BaAgAs (P63/mmc): calculated and measured properties

Lattice constant a: calculated: LDA 4.517 Å; r²SCAN 4.626 Å; GGA-PBE 4.66 Å; GGA-PBEsol 4.566 Å | expt.: 4.613 Å (X-ray diffraction); 4.607 Å (powder XRD)
Volume: calculated: GGA-PBEsol 26.7 Å³/atom; r²SCAN 27.83 Å³/atom; HSE 27.94 Å³/atom; SevenNet-l3i5+D3(BJ) (machine-learned potential) 27.37 Å³/atom; LDA 25.86 Å³/atom; PBE+D3 27.43 Å³/atom; PET-OMAD-S (machine-learned potential) 26.9 Å³/atom; r2SCAN+rVV10 27.3 Å³/atom; PBE+D4 27.79 Å³/atom; GGA-PBE 28.34 Å³/atom; CHGNet 0.3.0 (machine-learned potential) 28.64 Å³/atom; WC 27.04 Å³/atom; optB88-vdW 28.79 Å³/atom; MACE-MPA-0 (machine-learned potential) 28.28 Å³/atom | expt.: 27.32 Å³/atom (diffraction)
Lattice constant c: calculated: LDA 8.781 Å; GGA-PBEsol 8.876 Å; GGA-PBE 9.084 Å; r²SCAN 9.003 Å | expt.: 8.915 Å (powder XRD)